Computed values

According to HSE12, C2Br6Zn [P21/c] (pressurized to 2 GPa) has a computed lowest direct bandgap of 4.026 eV.
At the AM05 level, Mg2ZrSnN4 [P2/m] shows a computed lowest direct bandgap of 1.463 eV.
According to r²SCAN, Pb9Sb8S21 [C2/c] has a computed lowest direct bandgap of 1.887 eV. In experiments on Pb9Sb8S21 (C2/c), the band gap is 1.5 eV (semseyite).
At the r²SCAN level, MgPb3S2SeTe [I4mm] (+1.6% strain applied along the [110] axis) shows a computed lowest direct bandgap of 0.922 eV.
At the HSE06 level, Ag4In4Se5S3 [P1] shows a computed lowest direct bandgap of 1.338 eV.
According to HSE06, CsCl-type SrTe has a computed lowest direct bandgap of 1.062 eV, a hole eff. mass (directional harmonic avg.) of 0.271 m_0 and a median photon energy hν for optical transitions of 5.212 eV. Experiment gives SrTe (Fm-3m) a smallest direct gap of 3.6 eV (optical spectroscopy).
At the HISS+SOC level, BaTiO3 [Amm2] (applied [001]–[010] shear of +1.8%) shows a computed lowest direct bandgap of 5.006 eV. Experimentally, unstrained BaTiO3 (P4mm) has a smallest direct gap of 3.05 eV (298 K, optical absorption).
According to evGW@r²SCAN, HP2-SiS2 [P21/c] has a computed lowest direct bandgap of 4.526 eV.